Calculated properties

Compound  Space group  Case  Theory  Remark  Highest phonon wavenumber at q = 0 (without LO–TO splitting) [cm-1]  lab value
Mo3Si  Fm-3m, No. 225  -  r2SCAN  without LO-TO splitting  300  -
Ti2MoCo  P4/mmm, No. 123  -  MACE-MPA-0 (machine-learned potential)  without LO-TO splitting  279  -
SbSBr  Pnma, No. 62  -  PBE+D3(BJ)  without LO-TO splitting  314  -
Zn2STe  R3m  +0.8% biaxial strain in the (0001) plane  PBE+D3  without LO-TO splitting  303  -
Zn2SSe  P-4m2  +2.4% biaxial strain in the (110) plane, other dimensions held  PBE  without LO-TO splitting  254  -
Mg3CuZn2O6  P3m1, No. 156  -  MACE-MPA-0 (machine-learned potential)  without LO-TO splitting  548  -
CaTiO3  P4mm, No. 99  -  RPBE+U  doubtful: it relaxed to a cell whose proportions differ from the given one's by over 8%; without LO-TO splitting  723  -
cinnabar HgTe  P3121, No. 152  -  PBEsol  without LO-TO splitting  165  HgTe (zinc blende, F-43m): highest zone-centre phonon 116 cm⁻¹ (film, 1.5 K, resonant Raman scattering)
NaIn5S8  F-43m  -  PBE  without LO-TO splitting  343  -
CsLiWO4  F-43m, No. 216  -  SevenNet-l3i5 (machine-learned potential)  without LO-TO splitting  923  -
TiO2  Pnma, No. 62  under biaxial strain of -4.5% in the (001) plane, other dimensions fixed  PBEsol  without LO-TO splitting  977  unstrained TiO2 (rutile, P42/mnm): highest zone-centre phonon 826 cm⁻¹ (Raman)
ordered Cd0.5Zn0.5Te  R3m, No. 160  (0001) biaxial strain, ε = +2%  PBE  without LO-TO splitting  163  -